Computed values

crystal	theory	N(E) within ~0.2 eV of E_F [states/eV per atom]	Fermi velocity averaged over the Fermi surface [10⁵ m/s]	spin polarization near E_F [%]	largest single-site spin moment (m_max) [Bohr magnetons]	observed
fcc Co	AM05	1.140	3.779	-73.29	1.680	Co (cubic close-packed (fcc), nanocrystalline, Fm-3m): ordered moment = 1.8 μB (film, 21.6 nm, for Co, 300 K, SQUID magnetometry)